{"compound": "KNa4Cl5", "space_group": "R-3m", "method": "DD-RSH-CAM", "computed excess of the least direct gap over the band gap by DD-RSH-CAM [eV]": 0.00}
{"compound": "NiAs-type niobium monosulfide", "space_group": "P63/mmc, No. 194", "method": "PBE", "energy of formation [eV per atom]": -0.96}
{"compound": "orthorhombic AcAlSi", "space_group": "Imma, No. 74", "system": "(101)-oriented surface", "method": "r2SCAN", "work function [eV]": 2.26}
{"compound": "orthorhombic Pb2HfO6", "space_group": "Pbcn, No. 60", "method": "HSE06+D3", "computed least direct gap [eV]": 2.59, "density [g/cm³]": 9.94, "energy above competing phases [meV/atom]": 30}
{"compound": "hexagonal Tm3Co11B4", "space_group": "P6/mmm, No. 191", "method": "r2SCAN", "volume [Å³ per atom]": 11.5}
{"compound": "Ba incorporated in a 30-nanometer Al6Ga14In16N36 film", "method": "HSE06 with charge correction", "level above the valence edge [eV]": 1.156}
{"compound": "orthorhombic AcScO3", "space_group": "Pnma, No. 62", "method": "r2SCAN", "density [g/cm³]": 7.64, "energy above competing phases [meV/atom]": -95, "cohesive energy [eV/atom]": 7.04}
{"compound": "CsLiF2", "space_group": "C2/c", "method": "r2SCAN", "net moment [μB per atom]": 0.00}
{"compound": "tetragonal ThNi2Si2", "space_group": "I4/mmm, No. 139", "system": "H_i", "method": "r2SCAN", "binding energy of one added H atom [eV]": -0.23, "volume that one added H atom takes up [Å³]": 2.1, "change of the cell's net moment with one H atom added [μB]": 0.00}
{"compound": "monoclinic Fe3Pd2CuSb3", "space_group": "Cm, No. 8", "method": "r2SCAN", "net moment [μB per atom]": 0.00}
{"compound": "Li3BN2", "space_group": "I41/amd", "method": "r2SCAN", "volume [Å³ per atom]": 9.2, "measured": "Li3BN2 (P42/mnm): volume = 9.45 Å³/atom (diffraction)"}
{"compound": "Pd3Ga4", "space_group": "Im-3m", "method": "r2SCAN", "volume [Å³ per atom]": 16.0}
{"compound": "trigonal Mg2Zn5Ge4TeO18", "space_group": "P3, No. 143", "method": "r2SCAN", "energy of formation [eV per atom]": -1.84}
{"compound": "Dy3IrPt2Sn3", "space_group": "P-62m", "method": "r2SCAN", "volume [Å³ per atom]": 21.3}
{"compound": "rhombohedral SrMnF6", "space_group": "R-3m, No. 166", "method": "a learned potential, on slabs that it relaxed and DFT didn't", "mean surface energy of the equilibrium shape, from slabs that a learned potential relaxed and DFT didn't [J/m²]": 0.39, "share of the equilibrium shape on its main form of face, from slabs that a learned potential relaxed and DFT didn't [%]": 74, "flatness of the equilibrium shape, from slabs that a learned potential relaxed and DFT didn't": 1, "elongation of the equilibrium shape, from slabs that a learned potential relaxed and DFT didn't": 1.83, "sphericity of the equilibrium shape, from slabs that a learned potential relaxed and DFT didn't": 0.86}
{"compound": "orthorhombic LuCoIr2B2", "space_group": "Cmmm, No. 65", "method": "r2SCAN", "energy of formation [eV per atom]": -0.67}
{"compound": "rhombohedral Ca2IrTaO6", "space_group": "R-3, No. 148", "method": "r2SCAN", "volume [Å³ per atom]": 11.9}
{"compound": "Si: silicon with 1 N and 2 Si added, structure d5971b", "method": "r2SCAN", "energy from the start [eV]": -0.31}
{"compound": "HF in the presence of O=C(O)C(Cl)(Cl)Cl at 20000 Pa and 240 °C", "method": "B3LYP-D3(BJ)", "remark": "the pressure is the additive's, beside 1,000 Pa of HF", "helper's saddle energy on nitride [eV]": -0.45, "helper's saddle energy on oxide [eV]": 0.22}
{"compound": "orthorhombic Rb2SiP2", "space_group": "Ibam, No. 72", "method": "r2SCAN+rVV10", "net moment [μB per atom]": 0.00}
{"compound": "rhombohedral RbLuS2", "space_group": "R-3m, No. 166", "method": "r2SCAN+rVV10", "volume [Å³ per atom]": 25.7, "measured": "volume = 26.25 Å³/atom (293 K, diffraction)"}
{"compound": "h-BN:C,O,Be (C on B site (1,2) and N site (0,1), O on N site (0,2), Be on B site (1,1)) at a lattice strain of (−0.5, 0)%", "method": "ΔSCF with r2SCAN", "triplet above the ground state [eV]": 2.93}
{"compound": "tetragonal U2N2ICl", "space_group": "P4mm, No. 99", "method": "r2SCAN+rVV10", "computed band gap [eV]": 0.00}
{"compound": "Pr4MgNi", "space_group": "F-43m", "method": "r2SCAN", "remark": "4f moments left out", "net moment [μB per atom]": 0.00}
{"compound": "trigonal K2Na8Ba2O7", "space_group": "P-3m1, No. 164", "method": "r2SCAN", "volume [Å³ per atom]": 16.7}
{"compound": "Ca5Pt2Bi", "space_group": "I4/mcm", "method": "r2SCAN", "density [g/cm³]": 5.89, "energy above competing phases [meV/atom]": 6, "cohesive energy [eV/atom]": 3.93, "states at Fermi level [per eV per atom]": 0.63}
{"compound": "KZrSe2F", "space_group": "P21/m", "system": "interstitial H", "method": "r2SCAN+rVV10, against HSE06's band edges", "defect's deepest level, from the nearer band edge [eV]": 0.38, "defect's donor level, below the conduction-band bottom [eV]": 0.38, "defect's acceptor level, above the valence-band top [eV]": 1.55}
{"compound": "monoclinic zirconium pyroarsenate", "space_group": "C2/c, No. 15", "method": "r2SCAN", "electronic permittivity by r2SCAN": 2.91}
{"compound": "NaInGe2O6 pyroxene", "method": "r2SCAN", "density [g/cm³]": 5.01, "energy above competing phases [meV/atom]": -18, "cohesive energy [eV/atom]": 4.74}
{"compound": "tetragonal NbRuBi", "space_group": "P4mm, No. 99", "method": "r2SCAN+rVV10", "density [g/cm³]": 10.92, "cohesive energy [eV/atom]": 5.44, "states at Fermi level [per eV per atom]": 0.478}
{"compound": "monoclinic aluminum telluride", "space_group": "Cc, No. 9", "method": "r2SCAN+rVV10", "density [g/cm³]": 4.54, "energy above competing phases [meV/atom]": 7, "cohesive energy [eV/atom]": 3.50, "measured": "Al2Te3 (hexagonal, P63mc): density = 4.5 g/cm³; Al2Te3 (phase not stated): cohesive energy = 3.36 eV per atom (heats of formation)"}
{"compound": "orthorhombic NbIrPt", "space_group": "Imm2, No. 44", "system": "(110)-oriented surface", "method": "r2SCAN", "surface energy [J/m²]": 2.09}